First-principles data

LiTaO3 in P6322 by r2SCAN -> volume 10 Å³ per atom [experiment: LiTaO3 (R3c): volume 10.56 Å³/atom (diffraction)]
Al2Ge2La in P-3m1 by MACE-MPA-0 (machine-learned potential) -> volume 23 Å³ per atom [experiment: volume 22.43 Å³/atom (diffraction)]
AgPt in P4/mmm by EAM (force field) -> volume 15 Å³ per atom
LaAuGe in P63mc, -1.5% biaxial strain in the (0001) plane by LDA -> volume 22 Å³ per atom [experiment: unstrained LaAuGe (P63mc): volume 23.45 Å³/atom (diffraction)]
Ge3Si in P-4m2 by Tersoff (force field) -> volume 22 Å³ per atom
Ti2CIn in P63/mmc by r2SCAN -> volume 15 Å³ per atom
Hg2La in P6/mmm by PET-OMAD-S (machine-learned potential) -> volume 25 Å³ per atom [experiment: volume 25.83 Å³/atom (diffraction)]
Ag2InSb in P-6m2 by PET-MAD-S 1.6 (machine-learned potential) -> volume 23 Å³ per atom
CdTl in P4/mmm by AM05 -> volume 25 Å³ per atom
c-BN, [110] axis strained uniaxially by -2% by PBEsol -> volume 6 Å³ per atom [experiment: unstrained BN (F-43m): volume 5.91 Å³/atom (diffraction)]
fluorite-type AuGa2 by PBE+D3 -> volume 19 Å³ per atom [experiment: volume 18.57 Å³/atom (diffraction)]
sphalerite-type CdTe, (111) in-plane biaxial strain of +0.75% by PET-OMat-S+D3(BJ) (machine-learned potential) -> volume 35 Å³ per atom [experiment: unstrained CdTe (F-43m): volume 34.01 Å³/atom (diffraction)]
GeSi3 in P3m1 by WC -> volume 21 Å³ per atom
fcc Ir by PBE -> volume 14 Å³ per atom [experiment: volume 14.15 Å³/atom (diffraction)]
fluorite-type H2La, (001) in-plane biaxial strain of -1.5% by r2SCAN -> volume 15 Å³ per atom [experiment: unstrained H2La (Fm-3m): volume 15.17 Å³/atom (diffraction)]
TaTi2W in Fm-3m by PBEsol -> volume 16 Å³ per atom